First-principles data

crystal, space group, system, experiment, method, remark, result
C8H26Al2N4, P-1, +2% biaxial strain in the (001) plane, -, rVV10, -, "energy relative to the unstrained cell 0.343 meV/atom; mean in-plane stress, positive in tension 0.384 GPa"
Zn2SeO, P-4m2, -, -, PBEsol+U+D4, doubtful, static dielectric constant 12.3
Pd5Cu, P-6m2, -, -, PBEsol+SOC, -, density of states within about 0.2 eV of the Fermi level 1.683 states/eV per atom
HfTe5, Cmcm, -4.5% uniaxial strain along [100], unstrained HfTe5 (Cmcm): volume 32.95 Å³/atom (diffraction), r2SCAN+D3(BJ), -, volume 32.5 Å³/atom
vacancy-ordered double perovskite Cs2TeCl6, Fm-3m, -, volume 31.69 Å³/atom (diffraction), PBEsol, -, volume 31.5 Å³/atom
Mn2Fe3Pt2Ni, Pmm2, -, -, PBEsol, not the ground state; doubtful: it relaxed to a cell whose proportions differ from the given one's by over 8%, density of states within about 0.2 eV of the Fermi level 1.312 states/eV per atom; spin polarisation near the Fermi level -15.21 %; largest spin moment on one atom 2.925 μB
WGe2, P6222, -, -, PBEsol, -, density of states within about 0.2 eV of the Fermi level 0.300 states/eV per atom
Cs3In3As2, R-3m, -, -, MACE-MPA-0 (machine-learned potential), -, shear modulus (Hill average) 8.24 GPa; Young's modulus (Hill average) 20.66 GPa; elastic constant C11 27.92 GPa; elastic constant C12 12.36 GPa; elastic constant C13 7.13 GPa; elastic constant C33 19.97 GPa